Simulation summary

We ran a Pourbaix diagram (r²SCAN+rVV10, with tabulated energies of ions and oxides) on SrIrIn2 (Cmcm) (pH: 7) and found that its aqueous decomposition free energy ΔG_pbx at 1.23 V and pH 7 is 4.15 eV/atom, its dissolved plus gaseous atom fraction on an O- and H-free basis (pH = 7, E = 1.23 V) is 25 % and its PBR based on oxygen-containing solid products (pH 7, 1.23 V) is 1.6.